{"compound": "HfTaN3", "space_group": "C2/m", "method": "r2SCAN meta-GGA", "volumetric mass density [g/cm³]": 9.58, "signed distance to the hull of all other phases (positive above) [meV/atom]": 58, "cohesive energy [eV per atom]": 7.23}
{"compound": "orthorhombic HgCaPoTe", "space_group": "Pmmm", "system": "(001) slab", "method": "r2SCAN+rVV10", "specific surface energy [J/m^2]": 0.4}
{"compound": "triclinic potassium nickel oxide (KNiO2)", "space_group": "P-1", "system": "double counting: following, bands: pbesol, kelvin: 600", "method": "PBEsol+DMFT at 600 K, paramagnetic", "DMFT band gap in the paramagnetic phase [eV]": 0.8, "max. long-lived local moment mz (DMFT, PM phase) [Bohr magnetons]": 0.99, "largest instantaneous local magnetic moment along one axis from DMFT [Bohr magnetons]": 1.33}
{"compound": "triclinic TaFeAcSrO6", "space_group": "P-1", "method": "r2SCAN+U", "largest atom-resolved magnetic moment [Bohr magnetons]": 3.45, "volume magnetization μ0M [T]": 0.00, "E(lowest non-FM order) − E(FM) [meV per magnetic atom]": -5}
{"compound": "tetragonal barium zirconium oxide (BaZrO2)", "space_group": "P4mm", "method": "r2SCAN meta-GGA", "volumetric mass density [g/cm³]": 5.41, "signed distance to the hull of all other phases (positive above) [meV/atom]": 47, "cohesive energy [eV per atom]": 6.30, "DOS at the Fermi level [per eV per atom]": 0.19}
{"compound": "orthorhombic molybdenum cobalt boride (MoCoB)", "space_group": "Pnma", "observed": "volume 10.39 Å³/atom (diffraction)", "method": "r2SCAN meta-GGA", "average volume per atom [Å³/atom]": 10}
{"compound": "monoclinic zirconium titanium vanadium oxide (ZrTiVO6)", "space_group": "P2/c", "method": "r2SCAN+U", "remark": "the magnetic order is undecided", "magnetic moment per atom [μB/atom]": 0.1}
{"compound": "tetragonal lithium copper niobium sulfide (Li2CuNbS4)", "space_group": "I-4", "system": "(101) slab", "method": "r2SCAN meta-GGA", "specific surface energy [J/m^2]": 0.4}
{"compound": "orthorhombic intermetallic K2CuBi", "space_group": "Cmcm", "method": "r2SCAN meta-GGA", "magnetic moment per atom [μB/atom]": 0.0}
{"compound": "orthorhombic intermetallic W4Zn3", "space_group": "Fmmm", "method": "r2SCAN meta-GGA", "formation energy from the elements [eV per atom]": 0.1}
{"compound": "Fe3Co2Rh", "space_group": "P-3m1", "method": "r2SCAN+rVV10", "formation energy from the elements [eV per atom]": -0.2}
{"compound": "triclinic strontium aluminum sulfide (Sr2AlS3)", "space_group": "P-1", "method": "r2SCAN meta-GGA", "volumetric mass density [g/cm³]": 3.00, "signed distance to the hull of all other phases (positive above) [meV/atom]": 128, "cohesive energy [eV per atom]": 4.58}
{"compound": "Na4WSe4S", "space_group": "P-1", "method": "r2SCAN meta-GGA", "average volume per atom [Å³/atom]": 28}
{"compound": "monoclinic OsSb2O6", "space_group": "C2/c", "system": "(010) slab", "method": "r2SCAN meta-GGA", "remark": "may be polar", "specific surface energy [J/m^2]": 0.9}
{"compound": "orthorhombic intermetallic LaMoGa", "space_group": "Cmcm", "method": "r2SCAN meta-GGA", "volumetric mass density [g/cm³]": 7.05, "signed distance to the hull of all other phases (positive above) [meV/atom]": 48, "cohesive energy [eV per atom]": 4.55, "DOS at the Fermi level [per eV per atom]": 0.56}
{"compound": "monoclinic barium cobalt oxide (BaCoO2)", "space_group": "C2", "method": "r2SCAN meta-GGA", "formation energy from the elements [eV per atom]": -2.0}
{"compound": "Ti5Fe3C", "space_group": "P4/mmm", "method": "r2SCAN meta-GGA", "volumetric mass density [g/cm³]": 5.91, "signed distance to the hull of all other phases (positive above) [meV/atom]": 44, "cohesive energy [eV per atom]": 5.36, "DOS at the Fermi level [per eV per atom]": 0.52}
{"compound": "orthorhombic magnesium ruthenium oxide (MgRu2O6)", "space_group": "Pbcn", "method": "r2SCAN+rVV10", "modulus of rigidity [GPa]": 89, "elastic modulus (E) [GPa]": 227}
{"compound": "triclinic barium gallium molybdenum sulfide (BaGa2MoS6)", "space_group": "P1", "method": "r2SCAN meta-GGA", "formation energy from the elements [eV per atom]": -1.2}
{"compound": "tetragonal intermetallic Co4Pt", "space_group": "I4/m", "system": "(100) slab", "method": "r2SCAN meta-GGA", "vacuum work function [eV]": 4.4}
{"compound": "monoclinic strontium indium rhodium oxide (SrInRhO4)", "space_group": "P2_1/m", "method": "r2SCAN meta-GGA", "formation energy from the elements [eV per atom]": -1.9}
{"compound": "KBa2Nb2MoO9", "space_group": "Cmcm", "method": "HSE06 hybrid DFT", "theoretical energy band gap [eV]": 1.3}
{"compound": "tetragonal manganese cobalt germanide (Mn3Co4Ge)", "space_group": "I4/mmm", "method": "r2SCAN meta-GGA", "largest atom-resolved magnetic moment [Bohr magnetons]": 3.09, "volume magnetization μ0M [T]": 1.65, "abs((N_↑ − N_↓)/(N_↑ + N_↓)) at EF [%]": 91, "E(lowest non-FM order) − E(FM) [meV per magnetic atom]": 105}
{"compound": "cubic barium titanium arsenide (Ba4TiAs4)", "space_group": "P-43n", "system": "gap: HSE06, wavelength: 589, thickness: 500", "method": "r2SCAN with independent particles and HSE06's gap", "spread of the absorption onset energy E_onset between polarisations [eV]": 0.00, "abs. coeff. (589 nm) [per μm]": 24.41, "maximum theoretical power conversion efficiency (PCE) of a solar absorber layer 500 nm thick [%]": 29.4, "ε∞ (IPA)": 8.42}
{"compound": "MgZr8Pb3C6", "space_group": "P63/mcm", "system": "(11-22) surface", "method": "r2SCAN meta-GGA", "vacuum work function [eV]": 3.3}
{"compound": "monoclinic Ba4IrO8", "space_group": "C2/m", "method": "r2SCAN meta-GGA", "volumetric mass density [g/cm³]": 6.99, "signed distance to the hull of all other phases (positive above) [meV/atom]": -13, "cohesive energy [eV per atom]": 5.14}
{"compound": "hexagonal titanium nitride (Ti3N)", "space_group": "P6_322", "system": "(20-21) slab", "method": "r2SCAN meta-GGA", "specific surface energy [J/m^2]": 2.5}
{"compound": "CuWF8", "space_group": "P63/mmc", "method": "r2SCAN+rVV10", "remark": "the magnetic order is undecided", "largest atom-resolved magnetic moment [Bohr magnetons]": 0.62, "volume magnetization μ0M [T]": 0.00, "E(lowest non-FM order) − E(FM) [meV per magnetic atom]": 0.0}
{"compound": "monoclinic magnesium molybdenum oxide (MgMoO3)", "space_group": "Cc", "method": "r2SCAN+U", "volumetric mass density [g/cm³]": 5.12, "signed distance to the hull of all other phases (positive above) [meV/atom]": 59}
{"compound": "monoclinic indium zirconium nitride (InZr3N5)", "space_group": "C2/m", "method": "r2SCAN meta-GGA", "volumetric mass density [g/cm³]": 6.28, "signed distance to the hull of all other phases (positive above) [meV/atom]": 66, "cohesive energy [eV per atom]": 6.18}
{"compound": "tetragonal zirconium germanide (Zr2Ge)", "space_group": "I4/mcm", "method": "r2SCAN meta-GGA", "theoretical energy band gap [eV]": 0.0}
{"compound": "tetragonal intermetallic HfMn4", "space_group": "I4/m", "method": "r2SCAN meta-GGA", "volumetric mass density [g/cm³]": 8.36, "signed distance to the hull of all other phases (positive above) [meV/atom]": 142, "cohesive energy [eV per atom]": 3.83, "DOS at the Fermi level [per eV per atom]": 0.89}